First-principles data

formula, symmetry, case, lab value, theory, result
tetragonal CaLaS₂ (1 1 0) surface, P4/mmm, film thickness 14.3 Å, -, optB88-vdW, E_vac − EF 2.4 eV
2H-WS₂, P6₃/mmc, -, volume = 17.68 Å³/atom (diffraction), rev-vdW-DF2, cell volume per atom 18 Å3/atom
tetragonal CaNbIr₂Al (1 0 0) surface, I4̄m2, film thickness 4.1 Å, -, LDA, DOS within ~0.2 eV of EF 0.830 states/eV per atom
tetragonal Ti₄RhCo, P4/mmm, -, -, PBEsol+SOC, DOS within ~0.4 eV of EF 0.834 states/eV per atom; largest absolute orbital contribution to an atom's magnetic moment 0.003 μB